Computed values

Q: What does DSH give for HgGaSeI in P3m1?
A: The calculated VBM–CBM gap is 1.91 eV.

Task: estimate the r2SCAN result for Sr2Nb2O7 in C2/m (remark: doubtful).
Answer: electron effective mass 2.19 m₀

Q: What does HSE06 give for CaMg2Cu2 in I4/mmm?
A: The cell volume per atom is 21.2 Å^3/atom.

Task: estimate the LDA result for lithium zinc phosphide (LiZnP) in F-43m (at a pressure of 9 GPa).
Answer: cell volume per atom 13.3 Å^3/atom
When LiZnP (F-43m) at ambient pressure is measured, the volume is 16.08 Å³/atom (diffraction).

Q: What does r2SCAN give for HfVF6 in Fm-3m (on the lattice of HfNbF6)?
A: The softest optical mode frequency at q = 0 (negative if unstable) is 81.00 cm-1.

Q: What does HSE06 give for HfSnSSe3 in P3m1 (at a pressure of 1.5 GPa)?
A: The calculated min. direct gap is 1.691 eV.

Q: What does r²SCAN+rVV10 give for CuAuAgIn in I-4m2?
A: The cell volume per atom is 16.6 Å^3/atom.

Q: What does PBEsol give for Sr3PdAs4 in Immm ((001) in-plane biaxial strain of +1.2%)?
A: The N(E) within ~0.2 eV of E_F is 0.292 states/eV per atom, the elastic strain energy is 2.010 meV atom⁻¹ and the average in-plane normal stress (+ tensile, − compressive) is 1.029 GPa.

Task: estimate the r²SCAN+D3(BJ) result for Al6P2AsSb3 in P3m1.
Answer: electron effective mass 0.38 m₀

Task: estimate the PET-OMat-S+D3(BJ) (machine-learned potential) result for ordered LiCl0.5I0.5 in I-42d ((001) in-plane biaxial strain of -3%).
Answer: cell volume per atom 24.1 Å^3/atom

Task: estimate the r2SCAN result for MoNbAl6 in C2/m.
Answer: ⟨d⟩ from the Mo site to its 12 NNs 2.780 Å

Q: What does HSE06 give for LaYO4 in P1 ((010) in-plane biaxial strain of +1.5%)?
A: The calculated min. direct gap is 4.771 eV, the elastic strain energy is 3.634 meV atom⁻¹ and the average in-plane normal stress (+ tensile, − compressive) is 2.680 GPa.